Calculated properties

- BiCuSe2 (bismuth copper selenide) (Pnma, no. 62): r2SCAN+rVV10 (remark: the crystal is unstable) exothermicity of the O2 uptake reaction 5.20 eV per molecule
- AlNaO6Si2 (P-4, no. 81): r²SCAN magnetization M 0.00 μB per atom
- cubic perovskite NbO3Sr: HSE06 mass density 5.83 g/cc
- AgPS3 (C2/m, no. 12): DD-r2SCANH with spin-orbit coupling Eg^dir − Eg (DD-r2SCANH) 0.34 eV
- As4CdGa4S (R3m, no. 160): r²SCAN E_form -0.52 eV per atom
- BaEuSi2O6 (P21): r²SCAN mean atomic volume 15.1 Å³ per atom
- SmMg5Tl3 intermetallic (Amm2, no. 38): r²SCAN (remark: 4f moments left out) magnetization M 0.00 μB per atom
- ordered CsSe0.25S0.75 (Pmm2, no. 25): HSE06 calculated direct band gap 2.74 eV
- anticotunnite cesium selenide: rev-vdW-DF2 mean atomic volume 43.2 Å³ per atom
- F6O3Ra5 (Cm, no. 8): r2SCAN+rVV10 mass density 7.41 g/cc, cohesive energy per atom 5.01 eV per atom
- Mn6ZnGaC2 (manganese zinc gallium carbide) (Fm-3m, no. 225): r²SCAN absolute DOS spin polarization at EF 0.0 %
- cotunnite-type manganese(II) fluoride (Pnma, no. 62): r2SCAN+U mean atomic volume 10.8 Å³ per atom [expt.: MnF2 (P42/mnm): volume 13.10 Å³/atom (diffraction)]